Q: What does PBEsol give for tetragonal PtHg2 in P4/mmm?
A: The V/N is 21.8 Å3/atom.
When it is measured, the volume is 21.33 Å³/atom (diffraction).

Q: What does rev-vdW-DF2 give for orthorhombic VOCl in Pmmn?
A: The V/N is 16.1 Å3/atom.
In the lab, it shows a volume of 16.44 Å³/atom (diffraction).